Li2PrAlO4 in I-42m
functional: the Hubbard-I limit (on PBEsol, with multiplets scaled to measurement)
Hubbard-I f-ion valence: 3
energy cost of promoting an electron from the occupied bands into the f states within Hubbard-I: 5.6 eV

rhombohedral KS₂Tb in R-3m
functional: the Hubbard-I limit (on PBEsol, with multiplets scaled to measurement)
Hubbard-I f-ion valence: 3
energy cost of promoting an electron from the occupied bands into the f states within Hubbard-I: 4.9 eV

Sm2Ni2Si2I in P-4m2
functional: the Hubbard-I limit (on PBEsol, with multiplets scaled to measurement)
Hubbard-I f-ion valence: 3
energy cost of promoting an electron from the occupied bands into the f states within Hubbard-I: 1.0 eV